First-principles data

ordered Ga0.5Al0.5Sb [R3m] by PBE => average volume per atom 30 Å³ per atom
Pb2ZrTiO6 [I4/m] by BLYP => average volume per atom 14 Å³ per atom
Co3NiSi8 [Pmmm], +1.5% uniaxial strain along [100] by PET-OMat-S (machine-learned potential) => average volume per atom 13 Å³ per atom
GeSc2Se2Te2 [I-4m2] by PET-OMAD-S (machine-learned potential) => average volume per atom 26 Å³ per atom
HP3-silicon disulfide by PBEsol => average volume per atom 22 Å³ per atom [experiment: volume 21.34 Å³/atom (diffraction)]
Si2GeO6 [C222] by MACE-MPA-0 (machine-learned potential) => average volume per atom 15 Å³ per atom
HgAlO2 [R-3m], at 4 GPa by PBEsol => average volume per atom 11 Å³ per atom
ordered Hf0.25Ti0.75Si [Pmmm] by LDA => average volume per atom 15 Å³ per atom
ordered Sn0.2Si0.8C [R3m], at 6 GPa by PBE => average volume per atom 11 Å³ per atom
PdNiGe [P6_3/mmc] by LDA => average volume per atom 13 Å³ per atom
AgGaO2 [P4/mmm] by r2SCAN+D3(BJ) => average volume per atom 13 Å³ per atom [experiment: AgGaO2 (Pna21): volume 13.59 Å³/atom (293 K, diffraction)]
ordered Hg0.5Zn0.5Se [R3m], +1.6% biaxial strain in the (11-20) plane by Stillinger-Weber (force field) => average volume per atom 26 Å³ per atom
ordered Cd0.5Zn0.5Se0.5Te0.5 [P3m1] by PBEsol => average volume per atom 28 Å³ per atom
Mg6S3SeTe2 [P3m1] by PBEsol => average volume per atom 26 Å³ per atom
AuCuPb4Sn4 [C2], +2% biaxial strain in the (001) plane by PET-OMat-S (machine-learned potential) => average volume per atom 28 Å³ per atom
ordered Sn0.1Si0.4Ge0.5 [I-4m2], +2% uniaxial strain along [001] by PET-OMAD-S (machine-learned potential) => average volume per atom 23 Å³ per atom
In6Al2N7P [Cm] by PBE => average volume per atom 16 Å³ per atom
WMo [Cmme], +2% biaxial strain in the (100) plane by CHGNet 0.3.0 (machine-learned potential) => average volume per atom 16 Å³ per atom
In3Ag5O4 [Cm] by PBEsol => average volume per atom 19 Å³ per atom
LiSc [P4/nmm], P4/nmm order with 50% unlike pairs by PET-OMat-S (machine-learned potential) => average volume per atom 21 Å³ per atom
LuNbSe6 [Pm], at 3 GPa by PBE+D3(BJ) => average volume per atom 21 Å³ per atom
Pb2ZrNbO6 [P4/mmm] by r2SCAN => average volume per atom 14 Å³ per atom
RuCo3Si4 [R3], +1% biaxial strain in the (0001) plane by PBEsol => average volume per atom 11 Å³ per atom
In7P5As2 [Imm2], Imm2 order with 29% unlike pairs by PBEsol => average volume per atom 26 Å³ per atom